We ran DFT-r2SCAN on substitutional zirconium on the aluminum site (Zr_{Al}) in hexagonal aluminum diboride (AlB2) (No. 191) (1 out of 18) and found that its unit-cell parameter a is 2.995 Å, its lattice parameter c is 3.322 Å, its mean distance between the dopant and its 12 nearest neighbours is 2.473 Å and its atomic volume change ΔΩ/Ω0 is 1.765 %. We ran DFT-r2SCAN on A15 V3Si (Pm-3n) and found that its unit-cell parameter a is 4.678 Å, its mass per unit volume is 5.869 g/cm3, its mean NN distance is 2.408 Å and its avg. distance from V to its 14 NNs is 2.718 Å. Experimentally, it has a = 4.722 Å (A15) and a density of 5.67 g/cm³ (A15, fast-neutron irradiated, hydrostatic weighing). We ran DFT-r2SCAN on substitutional indium on the thallium site (In_{Tl}) in tetragonal KTlSe2 (No. 140) (1 out of 8) and found that its unit-cell parameter a is 8.142 Å, its lattice parameter c is 7.114 Å, its mean distance between the dopant and its 4 nearest neighbours is 2.627 Å and its atomic volume change ΔΩ/Ω0 is -0.308 %. When substitutional strontium on the rubidium site (Sr_{Rb}) (site 1 of 3) in monoclinic ordered Rb1.5K0.5AuSb (No. 6) (1 out of 12) is calculated with DFT-r2SCAN, the unit-cell parameter a is 6.680 Å, the b-axis length is 6.780 Å, the lattice parameter c is 6.702 Å, the mean distance between the dopant and its 15 nearest neighbours is 3.963 Å and the atomic volume change ΔΩ/Ω0 is -2.230 %. We ran DFT-r2SCAN on rhombohedral CdIn2GeO6 (No. 146) and found that its unit-cell parameter a is 5.399 Å and its lattice parameter c is 14.35 Å. When hexagonal SrPd2In (No. 194) is calculated with DFT-r2SCAN, the unit-cell parameter a is 4.618 Å, the lattice parameter c is 10.28 Å, the mass per unit volume is 7.264 g/cm3, the mean NN distance is 2.815 Å and the shortest interatomic distance d_min is 2.719 Å. We ran DFT-r2SCAN on cubic TiRhCu4 (No. 216) and found that its unit-cell parameter a is 6.700 Å, its mass per unit volume is 8.943 g/cm3, its mean NN distance is 2.503 Å and its avg. distance from Ti to its 16 NNs is 2.809 Å. We ran DFT-PBEsol on substitutional silver on the magnesium site (Ag_{Mg}) (site 2 of 2) in orthorhombic Mg4NiZn (No. 69) (1 out of 16) and found that its unit-cell parameter a is 8.990 Å, its b-axis length is 8.947 Å, its lattice parameter c is 10.76 Å, its mean distance between the dopant and its 13 nearest neighbours is 2.994 Å and its atomic volume change ΔΩ/Ω0 is -1.395 %. We ran DFT-r2SCAN on Sr2GeSe4 (Ama2) and found that its unit-cell parameter a is 10.36 Å, its b-axis length is 10.67 Å, its lattice parameter c is 7.466 Å, its mass per unit volume is 4.536 g/cm3, its mean NN distance is 2.558 Å and its avg. distance from Sr to its 8 NNs is 3.306 Å. Measurements on it find a = 10.284, b = 10.543, c = 7.411 Å (X-ray diffraction, on the paper's own axes) and a density of 4.66 g/cm³ (orthorhombic, calculated from lattice parameters). We ran r2SCAN+rVV10 on substitutional iron on the molybdenum site (Fe_{Mo}) (site 1 of 3) in hexagonal ordered MoS0.5Te1.5 (No. 187) (1 out of 12) and found that its unit-cell parameter a is 3.470 Å, its lattice parameter c is 27.37 Å, its mean distance between the dopant and its 6 nearest neighbours is 2.551 Å and its atomic volume change ΔΩ/Ω0 is 1.115 %. When substitutional zinc on the platinum site (Zn_{Pt}) in tetragonal PtPd2Ni9 (No. 123) (1 out of 4) is calculated with DFT-r2SCAN, the unit-cell parameter a is 3.607 Å, the lattice parameter c is 10.82 Å, the mean distance between the dopant and its 12 nearest neighbours is 2.529 Å and the atomic volume change ΔΩ/Ω0 is -0.484 %. We ran DFT-r2SCAN on Mo substituting for Sn in Cd2SnO4 (Pbam) (1 in 4) and found that its unit-cell parameter a is 5.569 Å, its b-axis length is 9.952 Å, its lattice parameter c is 3.201 Å, its mean distance between the dopant and its 6 nearest neighbours is 2.042 Å and its atomic volume change ΔΩ/Ω0 is -0.100 %. When substitutional nickel on the aluminum site (Ni_{Al}) (site 3 of 6) in trigonal MnCu3Al6 (No. 156) (1 out of 24) is calculated with DFT-PBEsol, the unit-cell parameter a is 4.067 Å, the lattice parameter c is 10.01 Å, the mean distance between the dopant and its 11 nearest neighbours is 2.623 Å and the atomic volume change ΔΩ/Ω0 is -0.986 %. When monoclinic barium indate (Ba2In2O5) (No. 12) is calculated with DFT-HSE06, the unit-cell parameter a is 11.87 Å, the b-axis length is 4.312 Å and the lattice parameter c is 6.372 Å. We ran DFT-r2SCAN on substitutional tin on the aluminum site (Sn_{Al}) (site 2 of 3) in hexagonal MoAl5 (No. 182) (1 out of 30) and found that its unit-cell parameter a is 4.902 Å, its lattice parameter c is 8.851 Å, its mean distance between the dopant and its 12 nearest neighbours is 2.842 Å and its atomic volume change ΔΩ/Ω0 is 1.432 %. When substitutional iridium on the gallium site (Ir_{Ga}) in cubic FeCo2Ga (No. 225) (1 out of 8) is calculated with DFT-r2SCAN, the unit-cell parameter a is 5.705 Å, the mean distance between the dopant and its 8 nearest neighbours is 2.465 Å and the atomic volume change ΔΩ/Ω0 is 1.798 %. We ran DFT-r2SCAN on Mg2C3 (C2/m) and found that its unit-cell parameter a is 4.774 Å, its b-axis length is 4.678 Å and its lattice parameter c is 5.009 Å. As measured, it has a = 4.831, b = 4.7 Å (synchrotron powder X-ray diffraction, on the paper's own axes). When substitutional zinc on the copper site (Zn_{Cu}) in monoclinic MgPd2Cu (No. 12) (1 out of 8) is calculated with DFT-PBEsol, the unit-cell parameter a is 5.875 Å, the b-axis length is 5.881 Å, the lattice parameter c is 7.148 Å, the mean distance between the dopant and its 14 nearest neighbours is 2.819 Å and the atomic volume change ΔΩ/Ω0 is 0.346 %. When orthorhombic GaAlBN3 (No. 36) is calculated with DFT-HSE06, the unit-cell parameter a is 2.938 Å, the b-axis length is 15.42 Å and the lattice parameter c is 4.792 Å. When Pd substituting for Ir (12-fold site) in Hf3Ir5B2 (P4/mbm) (10% Pd) is calculated with DFT-r2SCAN, the unit-cell parameter a is 9.198 Å, the lattice parameter c is 3.413 Å, the mean distance between the dopant and its 2 nearest neighbours is 2.389 Å and the atomic volume change ΔΩ/Ω0 is 0.304 %. We ran DFT-HSE06 on an isolated sheet of Pt3TeS5 and found that its unit-cell parameter a is 3.588 Å, its b-axis length is 18.66 Å and its separation of the outermost nuclei along the surface normal is 2.865 Å. When monoclinic Ga2Al5SiP2Sb6 (No. 8) (dopants on nearby sites) is calculated with DFT-r2SCAN, the unit-cell parameter a is 13.74 Å, the b-axis length is 16.74 Å, the lattice parameter c is 10.07 Å and the closest separation of the Si atom pair is 3.928 Å. We ran DFT-r2SCAN on tetragonal ordered Ga0.6Al0.4As (No. 119) and found that its unit-cell parameter a is 4.014 Å, its lattice parameter c is 28.30 Å, its mass per unit volume is 4.645 g/cm3, its mean NN distance is 2.454 Å and its shortest interatomic distance d_min is 2.454 Å. We ran DFT-r2SCAN on Ag substituting for Cd in CdAl2SnO6 (P-3m1) (1 in 4) and found that its unit-cell parameter a is 3.153 Å, its lattice parameter c is 13.61 Å, its mean distance between the dopant and its 6 nearest neighbours is 2.245 Å and its atomic volume change ΔΩ/Ω0 is -0.578 %. When Ti substituting for V in BaV2P4O14 (P-1) (1 in 4) is calculated with DFT-PBEsol, the unit-cell parameter a is 6.186 Å, the b-axis length is 6.277 Å, the lattice parameter c is 7.912 Å, the mean distance between the dopant and its 6 nearest neighbours is 1.973 Å and the atomic volume change ΔΩ/Ω0 is 0.839 %. We ran DFT-r2SCAN on monoclinic TiZr2N (No. 12) and found that its unit-cell parameter a is 5.268 Å, its b-axis length is 9.968 Å, its lattice parameter c is 3.325 Å, its mass per unit volume is 5.989 g/cm3, its mean NN distance is 2.150 Å and its avg. distance from Ti to its 2 NNs is 2.044 Å. When YBiCl6 (C2) is calculated with r2SCAN+D3(BJ), the unit-cell parameter a is 6.934 Å, the b-axis length is 11.97 Å and the lattice parameter c is 6.361 Å. When Ga substituting for Cu in SrCu2O2 (Fddd) (1 in 12) is calculated with DFT-r2SCAN, the unit-cell parameter a is 7.994 Å, the b-axis length is 7.912 Å, the lattice parameter c is 9.573 Å, the mean distance between the dopant and its 2 nearest neighbours is 1.948 Å and the atomic volume change ΔΩ/Ω0 is 3.028 %. We ran DFT-r2SCAN on substitutional magnesium on the titanium site (Mg_{Ti}) (site 2 of 4) in monoclinic Ti7CuAl6 (No. 10) (1 out of 14) and found that its unit-cell parameter a is 6.890 Å, its b-axis length is 2.823 Å, its lattice parameter c is 11.62 Å, its mean distance between the dopant and its 12 nearest neighbours is 2.853 Å and its atomic volume change ΔΩ/Ω0 is 0.712 %. We ran DFT-r2SCAN on substitutional hafnium on the zirconium site (Hf_{Zr}) in orthorhombic ZrCuAl (No. 74) (12.5% Hf doping) and found that its unit-cell parameter a is 5.110 Å, its b-axis length is 5.237 Å, its lattice parameter c is 7.228 Å, its mean distance between the dopant and its 16 nearest neighbours is 3.047 Å and its atomic volume change ΔΩ/Ω0 is -0.339 %. We ran DFT-r2SCAN on substitutional chlorine on the sulfur site (Cl_{S}) in rhombohedral Sc2InS (No. 166) (1 out of 7) and found that its unit-cell parameter a is 3.566 Å, its lattice parameter c is 22.73 Å, its mean distance between the dopant and its 6 nearest neighbours is 2.623 Å and its atomic volume change ΔΩ/Ω0 is -0.114 %. We ran DFT-r2SCAN on substitutional tungsten on the titanium site (W_{Ti}) in trigonal Sr3Ti2AlO9 (No. 164) (1 out of 6) and found that its unit-cell parameter a is 5.478 Å, its lattice parameter c is 6.714 Å, its mean distance between the dopant and its 6 nearest neighbours is 1.910 Å and its atomic volume change ΔΩ/Ω0 is 0.294 %.